DFT results

Crystal & Symmetry & Case & Method & Remark & Calculated bandgap [eV] & observed \\
\hline
GeSb$_2$S$_2$Te$_2$ & R3m, rhombohedral & two-dimensional crystal, thickness 1 layer & DFT (LDA) & - & 0.54 & - \\
Sr2ZrTiO6 & I4/m & - & HSE06+D3(BJ) & - & 4.39 & - \\
rutile TiO$_2$ & P4$_2$/mnm, tetragonal & (001) face, film 7.4 angstroms in thickness & DFT-PBEsol & - & 1.60 & bulk TiO2 (rutile, P42/mnm): band gap = 3.0 eV (direct) \\
Pt2Si3 & P63/mmc & - & revPBE+SOC & - & 0.00 & - \\
BAs & P6$_3$/mmc, hexagonal & two-dimensional crystal, N = 2 layers & DFT-HSE06 & - & 0.62 & bulk BAs (cubic (zinc blende), F-43m): band gap = 1.82 eV (single crystal, 300 K, UV-visible absorption) \\
β-Li$_2$SO$_4$ & - & (001) face, film 8.0 angstroms in thickness & PBE+D3(BJ) & - & 5.85 & - \\
alpha-LiGaO$_2$ & - & - & PBE0@PBE & - & 6.15 & LiGaO2 (Pna21): band gap = 5.6 eV (powder, optical band gap) \\
ZnSiO$_3$ & R32, rhombohedral & - & GW (G0W0 from PBE) & - & 5.13 & - \\
Ge4S2SeTe & Cm & (010) surface, 9.9 Å film & HSE06@PBE & - & 1.11 & - \\
Ga2AsSb & P3m1 & (11-20) surface, 4.2 Å film & HSE06+D4 & - & 2.16 & bulk GaAs0.5Sb0.5 (alloy, F-43m): band gap = 0.81 eV \\
CaBiS2F & P4/nmm & - & HSE06@PBE & doubtful: the k-points may have missed a band edge, or a crossing of bands & 1.16 & - \\
TiS$_3$ & - & two-dimensional crystal & DFT-PBE & - & 0.30 & - \\